Computed values

compound; symmetry; case; functional; remark; magnetic moment [Bohr magnetons per atom]; experiment
tetragonal Ba₄Ge₄MnZn₃; I-42m; -; MS2; -; 0.38; -
VPtSi; P63/mmc; -; PBEsol; -; 0.13; -
orthorhombic LaPrPt₄Sc₂Zn₂; C222; -; PBEsol+SOC; -; 0.24; -
Cs2SrMnBr6; Fm-3m; -; MS0; -; 0.50; -
hexagonal STeTi; P-6m2; at a pressure of 6 GPa; r²SCAN+D3(BJ); -; 0.04; -
rhombohedral CoFeO₃; R3c; -; rVV10; -; 0.00; -
trigonal CoFe₂; P-3m1; -; PBEsol+SOC; -; 2.27; -
Sb2CrO2Te3; I4/mmm; -; AM05; -; 0.36; -
L21 AlCo₂Ti; -; +3.6% (001) biaxial strain, out-of-plane dimension fixed; r2SCAN; -; 0.25; unstrained AlCo2Ti (L2_1 Heusler, Fm-3m): saturation moment per atom = 0.185 μB
tetragonal Al₂Co₃Cu; P4mm; -; HSE06; doubtful: it relaxed to a cell whose proportions differ from the given one's by over 8%; 0.87; -
monoclinic Cu₂GeO₄; C2/c; uniaxial strain ∥ [100]: +1.2%; HSE06; -; 0.00; -
trigonal C₆CrMoSi₄; P3m1; -; PBEsol; -; 0.16; -
rhombohedral Ni₂O₆SbSc; R3; (11-20) biaxial strain, ε = -1.5%; PBEsol; not the ground state; 0.40; -
cubic perovskite lanthanum ferrite; -; -; r²SCAN+SOC; -; 0.85; LaFeO3 (orthorhombic perovskite, Pnma): saturation moment per atom = 0.0088 μB (single crystal, in a saturating field, weak ferromagnetic moment of canted antiferromagnet, bulk)
trigonal Au₂CrO₂; P-3m1; +1% (0001) biaxial strain, out-of-plane dimension fixed; AM05; doubtful: the k-mesh, or the interpolation on it, may be too coarse; 0.54; -
NbMn4Mg; F-43m; -; HSE06; -; 2.18; -
trigonal VTe₂ (vanadium ditelluride); P-3m1; -; r²SCAN+SOC; -; 0.43; -
trigonal Pt₃S₆Te₂Ti; P3m1; -; BEEF-vdW; -; 0.02; -
monoclinic NiWO₄ (nickel tungstate); P2/c; (001) biaxial strain, ε = -1%; r²SCAN+rVV10; not the ground state; 0.33; -
cubic Al₂FeMn; Fm-3m; -; HSE06; -; 1.58; Al2FeMn (alloy, Pm-3m): saturation moment per atom = 0.44 μB (2 K, SQUID)
orthorhombic FeNi₉V₂; Immm; -; rVV10; -; 0.29; -
trigonal CrF₆GeIn; P3; +1.5% [11-20] uniaxial strain, lateral dimensions fixed; LDA; -; 0.33; -
trigonal Ba₃Bi₂FeO₉; P-3m1; at a pressure of 1.5 GPa; PBEsol; -; 0.23; -
tetragonal Co₅Fe₄; I4/mmm; lattice parameters set to Fe₄Pd₅ values; HISS; doubtful: it relaxed to a cell whose proportions differ from the given one's by over 8%; 2.58; -